Calculated properties

Sr2AlTaO6 (P4/mmm), on the lattice of Ba2AlTaO6 by HSE06@PBE -> theoretical minimum direct band gap 3.668 eV
GeSi2O6 (C222), -1% uniaxial strain along [100] by HSE06@PBE -> theoretical minimum direct band gap 6.714 eV
Pb<sub>6</sub>CdSe<sub>7</sub> (R-3m, #166) by PBE -> theoretical minimum direct band gap 0.321 eV
tetragonal germanium dioxide, uniaxial strain ∥ [001]: -4.5%, transverse dimensions constant by HSE06@PBE -> theoretical minimum direct band gap 4.072 eV; vs observed: unstrained GeO2 (rutile, P42/mnm): band gap = 4.68 eV
ordered W<sub>0.5</sub>Mo<sub>0.5</sub>SSe (P3m1, #156) by GW (G₀W₀@PBE) -> theoretical minimum direct band gap 1.974 eV; vs observed: W0.5Mo0.5SSe (alloy, P63/mmc): optical gap = 1.74 eV (nanostructure, UV-Vis absorbance)
magnesium bismuthide (P-3m1, #164), keeping the Mg<sub>3</sub>Sb<sub>2</sub> lattice by HSE06 -> theoretical minimum direct band gap 0.593 eV
HfZrSnSe<sub>6</sub> (P3m1, #156), -1% (0001) biaxial strain by PBE+D3(BJ) (remark: doubtful: the gap is so narrow that the bands may be crossed or inverted) -> theoretical minimum direct band gap 0.817 eV
W4S5Se3 (Pm), +1% biaxial strain in the (001) plane, other dimensions held by LDA -> theoretical minimum direct band gap 1.069 eV
As2Sb2SeTe5 (Pm) by HSE06 (remark: doubtful: the step to a band edge, which was taken from another method's bands, may not hold here) -> theoretical minimum direct band gap 0.366 eV
YSc<sub>4</sub>InN<sub>6</sub> (C2/m, #12) by rSCAN -> theoretical minimum direct band gap 1.865 eV
ordered Sc<sub>0.5</sub>In<sub>0.5</sub>N (P4/mmm, #123), +0.5% [001] uniaxial strain by GW (G₀W₀@PBE) -> theoretical minimum direct band gap 1.745 eV
HfSi<sub>3</sub>O<sub>8</sub> (C2/m, #12) by HSE06 -> theoretical minimum direct band gap 5.360 eV
NaAlTe<sub>2</sub> (I4/mcm, #140) by HSE06@PBE -> theoretical minimum direct band gap 1.937 eV
ordered InSe<sub>0.5</sub>S<sub>0.5</sub> (Pmn2<sub>1</sub>, #31) by WC -> theoretical minimum direct band gap 1.424 eV
Cs<sub>5</sub>NaSe<sub>3</sub> (P-62m, #189) by HSE06@PBE -> theoretical minimum direct band gap 2.067 eV
ordered Ge<sub>0.5</sub>Si<sub>0.5</sub>O<sub>2</sub> (Cmmm, #65) by PBE -> theoretical minimum direct band gap 2.960 eV
ordered Sn<sub>0.75</sub>Si<sub>0.25</sub>C (P-43m, #215), -1.6% (001) biaxial strain by HSE06@PBE -> theoretical minimum direct band gap 2.362 eV
rock-salt rubidium hydride by HSE06@PBE -> theoretical minimum direct band gap 3.824 eV; vs observed: band gap = 4.91 eV (powder, optical transmission)
GeHf<sub>2</sub>N<sub>4</sub> (P2<sub>1</sub>/m, #11) by HSE06@PBE -> theoretical minimum direct band gap 2.821 eV
CaTi<sub>4</sub>P<sub>6</sub>O<sub>24</sub> (R-3, #148), uniaxial strain ∥ [0001]: +2.25%, transverse dimensions constant by PBEsol -> theoretical minimum direct band gap 2.855 eV
Hf2S3Se (P3m1), -3% biaxial strain in the (0001) plane by r2SCAN+rVV10 -> theoretical minimum direct band gap 1.467 eV
GaAl2PAs2 (P3m1) by GW (G₀W₀@PBE) -> theoretical minimum direct band gap 2.324 eV
TiWO5 (Cc) by PBE -> theoretical minimum direct band gap 2.190 eV
Ga<sub>3</sub>PAs<sub>2</sub> (P3m1, #156) by PBE -> theoretical minimum direct band gap 0.515 eV
GaBP<sub>2</sub> (R3m, #160), -2% (0001) biaxial strain by LDA (remark: doubtful: the gap is so narrow that the bands may be crossed or inverted) -> theoretical minimum direct band gap 1.291 eV
Li2TiO3 (C2/c), -1.6% biaxial strain in the (001) plane by PBE -> theoretical minimum direct band gap 2.471 eV
Te<sub>2</sub>MoO<sub>9</sub> (P-3m1, #164), P = 3 GPa by GLLB-SC -> theoretical minimum direct band gap 2.418 eV
ordered CdAl<sub>1.5</sub>Ga<sub>0.5</sub>S<sub>4</sub> (C2, #5), +3% (010) biaxial strain by revPBE -> theoretical minimum direct band gap 2.505 eV
boron nitride (Fmm2, #42) by r2SCANh -> theoretical minimum direct band gap 5.879 eV; vs observed: BN (hexagonal (h-BN), P63/mmc): smallest direct gap = 6.4 eV (film, 300 K, photocurrent spectroscopy)
zirconium nitride chloride, ultrathin sheet, biaxial in-plane strain ε = -1.2% by WC -> theoretical minimum direct band gap 1.847 eV
germanium carbide (R3m, #160) by HSE06 -> theoretical minimum direct band gap 4.341 eV
GeSb2Te4, sheet, on the lattice of SnSb2Te4 by HSE06 (remark: doubtful: the step to a band edge, which was taken from another method's bands, may not hold here) -> theoretical minimum direct band gap 1.043 eV